DFT results

| formula | symmetry | case | method | remark | result | experiment |
|---|---|---|---|---|---|---|
| BaSrMnSnO6 | P3m1 | - | AM05+U | - | magnetic moment 0.30 μB/atom | - |
| La2SbF2Cl | P4mm | neutral fluorine-site vacancy, 24-atom cell | PBEsol+D3 | - | net spin magnetic moment per cell 0.972 μ_B; largest single-site spin moment (m_max) 0.212 μ_B | - |
| Ti | Fm-3m | (110) surface, 14.3 Å film | DFT-PBEsol | - | computed band-gap energy 0.00 eV | bulk Ti (hexagonal): band gap = 0 eV (a metal, no gap) |
| HfZr7C5N3 | Cm | - | DFT-PBE | doubtful: it includes the strain energy of another functional's geometry | formation enthalpy -1.28 eV/atom | - |
| vanadium(III) oxychloride (VOCl) | Pmmn | 2D form, 2 layers | PBE+D3(BJ) | - | mean nearest-neighbour distance 2.080 Å; thickness d from the bottommost to the topmost atom 13.00 Å; average interlayer spacing 7.825 Å | - |
| yttrium hexaboride (YB6) | Pm-3m | neutral boron-site vacancy, 28-atom cell | LAK | - | density of states N(E) averaged over approximately EF ± 0.4 eV 0.135 states/eV per atom | - |
| Ca6As3Br2Cl | P31m | - | DFT-PBE | - | average volume per atom 31.2 A^3/atom | - |
| PtTe | R-3m | 2D form, 3 layers | PBE+D3(BJ) | - | mean nearest-neighbour distance 2.607 Å; thickness d from the bottommost to the topmost atom 17.06 Å; average interlayer spacing 6.546 Å | - |
| SnGeBi4Te8 | C2/m | - | PET-MAD-S 1.6 (machine-learned potential) | doubtful: it includes the strain energy of another functional's geometry | formation enthalpy -0.24 eV/atom | - |
| Sr2MgB2O6 | C2/m | (100) surface plane, 11.8 Å film | RPBE | doubtful | computed band-gap energy 3.88 eV | bulk Sr2MgB2O6 (C2/m): optical gap = 7.21 eV (single crystal, UV cut-off edge in transmission) |
| LaPt3Si | Pmm2 | germanium atom occupying a silicon lattice site, 1 in 6 | DFT-PBEsol | doubtful: it relaxed to a cell whose proportions differ from the given one's by over 8% | density of states N(E) averaged over approximately EF ± 0.4 eV 0.488 states/eV per atom | - |
| ScCdInO4 | R3m | - | DFT-r2SCAN | - | electron band mass 0.28 m0 | - |
| carbon (C) | Fd-3m | (111) surface plane, 6.2 Å film, hydrogen-capped | DFT-r2SCAN | - | computed band-gap energy 3.33 eV | bulk C (diamond, Fd-3m): band gap = 5.33 eV |
| HfTiSi4 | F222 | (110) surface, 4.3 Å film | DFT-PBE | - | mean nearest-neighbour distance 2.476 Å; z_max − z_min of the slab's atomic positions 3.104 Å; minimum nearest-neighbour distance 2.406 Å | - |
| Si4CGe3 | R3m | neutral silicon-site vacancy (site 1 of 4), 32-atom cell, from the pure elements | DFT-PBEsol | - | E_form 1.75 eV | - |
| InNbP2Br2 | Pm | 2D form, 1 layer | DFT (LDA) | - | VBM depth below vacuum 6.04 eV | - |
| Mg2Be4PN3 | Cm | - | PET-OMAD-S (machine-learned potential) | - | polycrystalline shear wave velocity 5.475 km s⁻¹; Debye characteristic temperature from elastic data 852.8 K | - |
| LiBeIrCu | F-43m | - | DFT-PBEsol | - | average volume per atom 10.7 A^3/atom | - |
| RbAgHfTe3 | P21/m | (001) surface, 10.0 Å film | DFT-PBE | - | VBM depth below vacuum 5.09 eV | - |
| CdMgZn2O4 | Amm2 | - | PBE0@PBE | - | computed band-gap energy 3.02 eV | - |
| CoNi | Pmmn | (001) surface plane, 4.3 Å film | DFT-PBEsol | - | density of states N(E) averaged over approximately EF ± 0.2 eV 1.575 states/eV per atom; spin polarization around the Fermi energy -80.05 %; largest single-site spin moment (m_max) 1.934 μ_B | - |
| BaPd2PAs | P4/mmm | neutral phosphorus-site vacancy, 30-atom cell, from the pure elements | DFT-PBE | doubtful: it includes the strain energy of another functional's geometry | E_form 1.12 eV | - |
| LiAsSe2 | C2/m | phosphorus atom occupying an arsenic lattice site, 1 in 8 | DFT-PBEsol | - | substitutional energy 0.19 eV | - |
| zirconium germanate (ZrGeO4) | C2/m | - | rigid-ion Morse (force field) | doubtful: it relaxed to a cell whose proportions differ from the given one's by over 8% | average volume per atom 12.7 A^3/atom | ZrGeO4 (I41/a): volume = 10.41 Å³/atom (diffraction) |
| ordered GeS0.5Te0.5 | R3m | (11-20) surface plane, 10.0 Å film | DFT (LDA) | - | computed minimum direct band gap 0.608 eV | - |
| Be24HfMn | C2/m | neutral beryllium-site vacancy (site 3 of 10), 26-atom cell | AM05 | - | density of states N(E) averaged over approximately EF ± 0.4 eV 0.231 states/eV per atom; spin polarization around the Fermi energy -0.53 %; net spin magnetic moment per cell 2.075 μ_B; largest single-site spin moment (m_max) 2.218 μ_B | - |
| ScHf3 | P6_3/mmc | (0001) surface plane, 10.1 Å film | revPBE | doubtful: it includes the strain energy of another functional's geometry | surface energy γ 1.56 J m-2 | - |
| Ba2LaSbO6 | C2/m | - | DFT-PBEsol | - | electron band mass 0.57 m0 | - |
| ordered Ge0.2Si0.8 | C2/m | (100) surface plane, 11.3 Å film, hydrogen-capped | DFT (LDA) | doubtful: it includes the strain energy of another functional's geometry | E_surf with the bulk solid and H2 molecules as reference states 0.153 J m-2 | - |
| zinc-blende SnC | F-43m | (110) surface, 7.2 Å film, hydrogen-capped | SevenNet-0 (machine-learned potential) | - | E_surf with the bulk solid and H2 molecules as reference states -0.105 J m-2 | - |
| sphalerite (zinc sulfide) | - | neutral sulfur-site vacancy, 32-atom cell, S-rich | SevenNet-0 (machine-learned potential) | - | E_form 3.64 eV | - |
| LiAuSn2 | P-3m1 | indium atom occupying a lithium lattice site, 1 in 9 | AM05 | - | density of states N(E) averaged over approximately EF ± 0.4 eV 0.320 states/eV per atom | - |